| crystal | space group | system | theory | result | lab value |
|---|---|---|---|---|---|
| AlOF | Pnma | - | r2SCAN+rVV10 | magnetic moment per atom 0.00 μB per atom | - |
| La2HfRuO6 | P21/c | - | r2SCAN | heat of formation -3.11 eV atom⁻¹ | - |
| CaSiO3 | Cmcm | ion: H, by: interstitial, directions: 1 | a search for hops corrected in HSE06 (with a learned potential, which alone relaxed some or all structures) | Em (H_i, lowest-barrier path, HSE06) 0.15 eV | - |
| ErAgSe2 | P212121 | - | r2SCAN | volume per atom 24.3 Å^3/atom | volume = 24.69 Å³/atom (diffraction) |
| Ca4ScSn3 | I4/mcm | (321) face | r2SCAN | surface energy σ 0.80 J/m^2 | - |
| Y4BiSe4 | I4/m | - | r2SCAN | shear modulus G 33 GPa; elastic modulus (E) 84 GPa | - |
| ordered Ge0.875Si0.125O2 | P2 | - | r2SCAN | bulk elastic modulus 20 GPa | - |
| VRu3Ir2 | Cmcm | (110) surface | r2SCAN | E_vac − EF 4.96 eV | - |
| Ti4Pb2C3 | R-3m | - | r2SCAN | bulk elastic modulus 88 GPa | - |
| Cs2Ba4Ag2Au21 | R-3m | - | r2SCAN+rVV10 | bulk elastic modulus 51 GPa | - |
| Hf2W3Al | R-3m | (01-15) face | r2SCAN | E_vac − EF 4.23 eV | - |
| Ta2Te2O11 | P-1 | - | HSE06 | computed Eg (direct) 2.28 eV | - |
| Nb5IrB4 | Pmmn | - | r2SCAN | bulk elastic modulus 266 GPa | - |
| Mo2AlC MAX phase | - | (20-21) face | r2SCAN | surface energy σ 2.08 J/m^2 | - |
| Be2TiO4 | R-3 | - | DD-r2SCANH | minimum direct energy gap less the fundamental gap with the dielectric-dependent hybrid DD-r²SCANH 0.04 eV | - |
| Ba2LaReO6 | P21 | - | r2SCAN | magnetic moment per atom 0.00 μB per atom | - |